DFT results

monoclinic In$_3$Ag$_2$ in C2/m, #12 / GGA-PBEsol / atomic volume: 21 Å³ per atom
YSeF in P4/nmm / GGA-PBEsol / atomic volume: 17 Å³ per atom [measured: YSeF (Pnma): volume = 21.28 Å³/atom (diffraction)]
Sr3PSb in Pmmn / r²SCAN / atomic volume: 35 Å³ per atom
tetragonal NiTiZr$_2$ in P4/mmm, #123 / GGA-PBEsol / atomic volume: 18 Å³ per atom
hexagonal Ga$_2$MnMg$_6$ in P$\bar{6}$2m, #189 / r²SCAN (remark: not the ground state) / atomic volume: 20 Å³ per atom
monoclinic Sc$_2$Te$_3$ in C2/m, #12 / r²SCAN / atomic volume: 30 Å³ per atom [measured: Sc2Te3 (Fddd): volume = 29.41 Å³/atom (298 K, diffraction)]
tetragonal RuW$_4$V$_5$ in P4/mmm, #123 / r²SCAN / atomic volume: 14 Å³ per atom
orthorhombic VNbLi$_2$S$_4$ in Amm2, #38 / GGA-PBEsol (remark: doubtful: it relaxed to a cell whose proportions differ from the given one's by over 8%) / atomic volume: 15 Å³ per atom